Cd2ZnS2Se (I-4m2) was studied in HSE06@PBE, where its calculated E_gap equals 2.0 eV.

Within DFT-LDA, Na5LiC6 (Imm2) is found to have a calculated E_gap of 3.3 eV.

The (11-20) surface of SiC (P-6m2) (9.3 Å film) was studied in HSE03, where its calculated E_gap equals 1.2 eV. Experiment gives bulk SiC (4H polytype, P63mc) a band gap of 3.26 eV.

A 2D sheet of Ga2TeS (R3m) (2L) was studied in HSE06@PBE, where its calculated E_gap equals 1.1 eV.

Within HSE06@PBE, ZrHfO4 (P21/m) is found to have a calculated E_gap of 6.5 eV.

The (11-20) facet of Ga2NAs (P3m1) (5.4-Å-thick slab) was studied in PBEsol+D3(BJ), where its calculated E_gap equals 0.6 eV.

Within DFT-LDA, a 2D sheet of boron arsenide (P63/mmc) (2L) is found to have a calculated E_gap of 0.3 eV. In the lab, bulk BAs (F-43m) shows a band gap of 1.8 eV (approximate value).

Within WC, a (111) slab of iron (thickness: approx. 8 Å) (remark: doubtful) is found to have a calculated E_gap of 0.0 eV.